Computed values

PBEsol run on rocksalt NbC [No. 225], external pressure of 3 GPa finished: cell volume per atom = 11 A^3/atom [expt.: NbC (Fm-3m) at ambient pressure: volume = 11.16 Å³/atom (diffraction)]
GFN1-xTB (tight binding) run on rocksalt AlAs finished: energy relative to zinc blende = -87.88 meV per atom
revTPSS run on Ba₂LaNbO₆ [No. 123], external pressure of 7.5 GPa finished: electronic density of states near the Fermi level (within about 0.2 eV) = 0.183 states/eV per atom
LDA run on K₂PbSnCl₆ [No. 123] (remark: doubtful: it includes the strain energy of another functional's geometry) finished: ΔEf = -1.5 eV per atom